{"compound": "alpha-HGaO₂", "system": "uniaxial [010] strain of +0.75%", "method": "MACE-MPA-0 (machine-learned potential)", "energy relative to the unstrained cell [meV/atom]": 0.343, "uniaxial stress, positive in tension [GPa]": 1.709}
{"compound": "ScInO₃", "space_group": "R32", "method": "GGA-PBEsol", "mean electron effective mass [electron masses]": 0.34}
{"compound": "SnSi₃O₈", "space_group": "C2", "method": "GGA-PBE", "static dielectric constant": 4.7}
{"compound": "Hg2SSe", "space_group": "P4/mmm", "method": "r2SCAN+SOC", "remark": "doubtful: it includes the strain energy of another functional's geometry", "energy relative to the Amm2 structure [meV/atom]": -73.75}
{"compound": "W₃MoSe₈", "space_group": "P6̄m2", "method": "GGA-PBEsol", "mean electron effective mass [electron masses]": 0.47}
{"compound": "CrSi2", "space_group": "Fm-3m", "method": "r²SCAN", "density of states within about 0.2 eV of the Fermi level [states/eV per atom]": 0.381, "mean Fermi velocity [10⁵ m/s]": 7.396, "spin polarisation near the Fermi level [%]": -3.24, "largest spin moment on one atom [μB]": 3.138, "energy relative to the P6422 structure [meV/atom]": 396.2}
{"compound": "wurtzite InAs", "system": "under biaxial strain of +2% in the (0001) plane", "method": "GGA-PBE", "remark": "without LO-TO splitting", "highest zone-center phonon frequency [cm⁻¹]": 193, "lab value": "InAs (P63mc): highest zone-centre phonon = 217.2 cm⁻¹ (nanostructure, 78 K, Raman scattering)"}
{"compound": "MgTe", "space_group": "Fm-3m", "system": "+1% uniaxial strain along [111]", "method": "HSE06@PBE", "theoretical smallest direct gap [eV]": 3.105, "lab value": "unstrained MgTe (zincblende, F-43m): band gap = 3.4 eV (direct, low temperature)"}